Calculated properties

| crystal | space group | case | theory | remark | mean atomic volume [Å3/atom] | experiment |
|---|---|---|---|---|---|---|
| C₄N₅O₃ | P1̄ | pressure: 4.5 GPa | HSE06+D3(BJ) | - | 10.1 | - |
| Ga2InPAs2 | P3m1 | -3% biaxial strain in the (0001) plane | GFN1-xTB (tight binding) | - | 23.2 | - |
| Fe6PtNi | P4/mmm | P4/mmm order with 33% unlike pairs | DFT-PBEsol | - | 11.8 | - |
| alpha-NaHg | - | pressure: 1 GPa | PET-OMat-S (machine-learned potential) | - | 25.1 | NaHg (Cmcm) at ambient pressure: volume = 25.26 Å³/atom (diffraction) |
| ordered CsZnSb₀.₅P₀.₅ | Pmma | - | DFT (r2SCAN) | - | 32.4 | - |
| Sr₂IrO₄ | P4/mmm | -3% (100) biaxial strain | DFT (r2SCAN) | - | 15.7 | unstrained Sr2IrO4 (I41/acd): volume = 13.89 Å³/atom (diffraction) |
| HgSc₂Zr | P4/mmm | - | DFT-PBEsol | - | 21.7 | - |
| NbW₂Mo₈ | C2/m | -1.6% (010) biaxial strain | DFT (r2SCAN) | - | 15.5 | - |
| Cr₈Ni | I4/mmm | - | DFT-PBEsol | - | 11.1 | - |
| Mg₆GeO₈ | Fm3̄m | +0.8% (001) biaxial strain | hybrid DFT (HSE06) | - | 9.9 | - |
| NbSn2Se6 | C2/m | at 2 GPa | rev-vdW-DF2 | - | 24.0 | - |
| AuAlTeSe | P4mm | pressure: 2 GPa | DFT-PBEsol | - | 21.2 | - |
| Mn₂AgSnS₄ | I4̄2m | - | DFT-PBEsol | - | 21.8 | - |
| ordered CdSe₀.₁₂₅S₀.₃₇₅Te₀.₅ | Pm | pressure: 3 GPa | DFT (r2SCAN) | - | 28.9 | - |
| Fe₇Mn₃ | P3m1 | - | DFT-PBEsol | - | 9.9 | - |
| AlGaO₃ | C2/c | -1.6% (001) biaxial strain | DFT (r2SCAN) | - | 9.6 | - |
| Sr3GeH2 | Cmcm | - | DFT (r2SCAN) | - | 25.5 | - |
| CrRu₈ | I4/mmm | - | DFT-PBEsol | - | 13.2 | - |
| AlB2-type MgB₂ | - | - | DFT (r2SCAN) | - | 9.5 | volume = 9.68 Å³/atom (diffraction) |
| AgSnTlS3 | Cmcm | +0.8% biaxial strain in the (001) plane | DFT (r2SCAN) | - | 24.3 | - |
| Mn6ZnSn | P-6m2 | - | PET-OMat-S (machine-learned potential) | not the ground state | 13.2 | - |
| Ta₆PdPt | Pm3̄ | [111] axis strained uniaxially by -1.6% | DFT-PBEsol | - | 16.9 | - |
| Au₂Pb₃ | P6₃/mmc | +0.5% (0001) biaxial strain | DFT-PBEsol | - | 26.3 | - |
| Mg4Ta4FeRu3Ni4 | P-43m | - | DFT-PBEsol | - | 14.1 | - |
| PdPt₂AgO₆ | Cmmm | - | DFT-PBEsol | - | 11.5 | - |
| Ga | R3̄m | - | MACE-MPA-0 (machine-learned potential) | - | 23.2 | Ga (Cmcm): volume = 18.68 Å³/atom (257 K, diffraction) |
| BaMg₂Ni₃ | P4/mmm | - | r2SCAN+rVV10 | - | 17.2 | - |
| Li₂HgSiSe₄ | Fmm2 | - | PET-OMAD-S (machine-learned potential) | - | 23.5 | - |
| CoCu₄Al₇ | Cmm2 | - | DFT (r2SCAN) | - | 13.8 | - |
| Li₈TiSnO₈ | Amm2 | - | DFT (r2SCAN) | - | 10.1 | - |
| CsCl-type IrAl | - | [110] axis strained uniaxially by +3% | MS1 | - | 13.5 | - |
| C₁₄H₂₄Si₂ | C2/m | pressure: 2 GPa | HSE06+D3 | - | 8.6 | C14H24Si2 (C2/m) at ambient pressure: volume = 10.27 Å³/atom (173 K, diffraction) |